We ran rev-vdW-DF2 on rhombohedral Zn₂In₂S₅ (R3m, No. 160) (-0.75% biaxial strain in the (11-20) plane) and found that its atomic volume is 22 Å^3/atom. As measured, unstrained Zn2In2S5 (R3m) has a volume of 22.00 Å³/atom (diffraction). We ran DFT (LDA) on monoclinic ZrTiSe₄ (P2/m, No. 10) and found that its atomic volume is 22 Å^3/atom. Experiment gives it a volume of 23.13 Å³/atom (diffraction). When rhombohedral SnGe₃S₄ (R3̄m, No. 166) is calculated with SevenNet-0 (machine-learned potential), the atomic volume is 21 Å^3/atom. We ran MACE-MPA-0 (machine-learned potential) on monoclinic Hf₄Co₂NiPt (Pm, No. 6) (at 10 GPa) and found that its atomic volume is 16 Å^3/atom. We ran PET-OMat-S (machine-learned potential) on monoclinic Li₄Sr₄As₃P (Pm, No. 6) (at 2 GPa) and found that its atomic volume is 22 Å^3/atom. We ran DFT-PBEsol on monoclinic BaV₂O₅ (C2/m, No. 12) (remark: doubtful) and found that its atomic volume is 12 Å^3/atom. When tetragonal Ta₃Co₂ (I4/mmm, No. 139) is calculated with MACE-MPA-0 (machine-learned potential), the atomic volume is 15 Å^3/atom. When orthorhombic MgTi₄N₅ (Immm, No. 71) is calculated with PET-MAD-S 1.6 (machine-learned potential), the atomic volume is 10 Å^3/atom. We ran DFT (r2SCAN) on rhombohedral Na₄BaAs₂ (R3̄m, No. 166) (+2% biaxial strain in the (10-10) plane) and found that its atomic volume is 28 Å^3/atom. We ran hybrid DFT (HSE06) on LiAu2Al (Fm-3m) and found that its atomic volume is 15 Å^3/atom. We ran DFT (r2SCAN) on monoclinic Sc₂CoGaGe (C2/m, No. 12) (-3% uniaxial strain along [100]) and found that its atomic volume is 17 Å^3/atom. We ran PET-MAD-S 1.6 (machine-learned potential) on Ag2PbSiO4 (I-4) and found that its atomic volume is 14 Å^3/atom. When tetragonal CO₂ (P4₂/mnm, No. 136) (at 4 GPa) is calculated with optB88-vdW, the atomic volume is 11 Å^3/atom. Measurements on CO2 (Pa-3) at ambient pressure find a volume of 14.82 Å³/atom (150 K, diffraction). When orthorhombic Bi₂S₂Se (Pnnm, No. 58) is calculated with DFT-PBEsol, the atomic volume is 29 Å^3/atom. When ceria (CeO₂) is calculated with PET-OMat-S (machine-learned potential), the atomic volume is 14 Å^3/atom. When it is measured, the volume is 13.18 Å³/atom (298 K, diffraction). When C9H8BrNO2 (P-1) (at 2 GPa) is calculated with rVV10, the atomic volume is 9 Å^3/atom. Experimentally, C9H8BrNO2 (P-1) at ambient pressure has a volume of 11.08 Å³/atom (296 K, diffraction). When rhombohedral Cd₂Zn₃Se₃Te₂ (R3m, No. 160) (at 0.5 GPa) is calculated with PET-OMAD-S (machine-learned potential), the atomic volume is 27 Å^3/atom. When cubic W (Fm3̄m, No. 225) is calculated with EAM (force field), the atomic volume is 18 Å^3/atom. Experiment gives W (Im-3m) a volume of 15.85 Å³/atom (diffraction). We ran DFT (r2SCAN) on Sr2Ca3Pt2 (C2/m) and found that its atomic volume is 31 Å^3/atom. We ran DFT (LDA) on rhombohedral CIN (R3m, No. 160) (at 2 GPa) and found that its atomic volume is 20 Å^3/atom. When tetragonal BaSrCa₂Bi₂O (I4mm, No. 107) is calculated with MACE-MPA-0+D3(BJ) (machine-learned potential), the atomic volume is 29 Å^3/atom. When hexagonal MgIn₂N (P6₃/mmc, No. 194) is calculated with SevenNet-0 (machine-learned potential), the atomic volume is 20 Å^3/atom. We ran OFR2 on L12 PdCu₃ (+1.5% uniaxial strain along [110]) and found that its atomic volume is 12 Å^3/atom. As measured, unstrained PdCu3 (Pm-3m) has a volume of 12.56 Å³/atom (diffraction). When trigonal TiRuIr₂Si₅ (P3m1, No. 156) is calculated with PET-OMat-S (machine-learned potential), the atomic volume is 16 Å^3/atom. When rhombohedral Na₂InBiCl₆ (R3, No. 146) is calculated with DFT-PBEsol, the atomic volume is 29 Å^3/atom. When triclinic C₉H₅F₃MoO₃ (P1, No. 1) (at 2 GPa) is calculated with PET-OMat-S+D3(BJ) (machine-learned potential), the atomic volume is 11 Å^3/atom. In experiments on C9H5F3MoO3 (P1) at ambient pressure, the volume is 12.06 Å³/atom (123 K, diffraction). When monoclinic In₂Cu₂Hf₂Se₅S (Pm, No. 6) (+1.5% uniaxial strain along [100]) is calculated with DFT-PBEsol, the atomic volume is 23 Å^3/atom. We ran PET-OMat-S (machine-learned potential) on orthorhombic Zn₂Cd₂S₂SeTe (Amm2, No. 38) and found that its atomic volume is 26 Å^3/atom. We ran hybrid DFT (HSE06) on monoclinic CrV₃P₄ (Pm, No. 6) (+2% biaxial strain in the (001) plane) and found that its atomic volume is 13 Å^3/atom. When Mg2LaBiO6 (R3) (R3 order with 25% unlike pairs) is calculated with hybrid DFT (HSE06), the atomic volume is 13 Å^3/atom. When Mn5Co6Ga (Cmmm) is calculated with DFT (r2SCAN), the atomic volume is 11 Å^3/atom. When Sr3TiPbO7 (I4mm) is calculated with HSEsol, the atomic volume is 14 Å^3/atom.